1. CuFeCr4Se8 [F-43m]: r2SCAN average volume per atom 20.4 A^3/atom
2. RbVP$_2$S$_7$ [#5]: r2SCAN+rVV10 average volume per atom 23.8 A^3/atom
3. CuV$_3$O$_8$ [#8]: r2SCAN average volume per atom 12.3 A^3/atom
4. Cu3FeS4 [I-42m]: r2SCAN average volume per atom 17.6 A^3/atom
5. Mg2V2O7 [C2/c]: r2SCAN average volume per atom 13.3 A^3/atom [measured: Mg2V2O7 (P-1): volume 12.13 Å³/atom (diffraction)]
6. ZnBeSi$_2$N$_4$ [#82]: r2SCAN average volume per atom 9.3 A^3/atom
7. Ba$_2$La$_2$O$_5$ [#62]: r2SCAN average volume per atom 20.7 A^3/atom
8. Ba$_2$NbO(PO$_4$)$_2$F [#4]: r2SCAN average volume per atom 15.4 A^3/atom
9. ordered PbZr$_{0.75}$Ti$_{0.25}$O$_3$ [#1]: r2SCAN average volume per atom 14.1 A^3/atom
10. Bi$_4$GeTe$_6$S [#164]: r2SCAN+rVV10 average volume per atom 32.2 A^3/atom
11. C$_4$H$_{12}$BKO$_{12}$Sr [#1]: r2SCAN+rVV10 average volume per atom 9.1 A^3/atom
12. orthorhombic perovskite NaOsO$_3$: r2SCAN average volume per atom 10.8 A^3/atom
13. CuGaCl$_4$ [#112]: r2SCAN average volume per atom 24.9 A^3/atom [measured: volume 24.90 Å³/atom (288 K, diffraction)]
14. Li$_2$BeH$_4$ [#14]: r2SCAN average volume per atom 8.4 A^3/atom [measured: volume 8.76 Å³/atom (293 K, diffraction)]
15. Sr2MnTiO6 [Fm-3m]: r2SCAN+U average volume per atom 11.4 A^3/atom
16. pyrite PtN$_2$: r2SCAN average volume per atom 9.3 A^3/atom
17. ordered Cd$_{0.5}$Zn$_{0.5}$S [#33]: r2SCAN average volume per atom 22.3 A^3/atom
18. LiSrB$_3$S$_6$ [#9]: r2SCAN average volume per atom 21.1 A^3/atom [measured: volume 20.75 Å³/atom (diffraction)]
19. Mg$_2$CrN$_3$ [#36]: r2SCAN average volume per atom 11.7 A^3/atom
20. CaHfO$_3$ [#167]: r2SCAN average volume per atom 12.9 A^3/atom
21. Pu2C3-type La$_2$C$_3$: r2SCAN average volume per atom 17.2 A^3/atom [measured: volume 17.14 Å³/atom (diffraction)]
22. SrB$_2$Se$_6$ [#36]: r2SCAN+rVV10 average volume per atom 24.5 A^3/atom
23. MnTeO3 [Pnma]: r2SCAN+U average volume per atom 13.1 A^3/atom
24. SrAu$_2$F$_8$ [#97]: r2SCAN average volume per atom 16.5 A^3/atom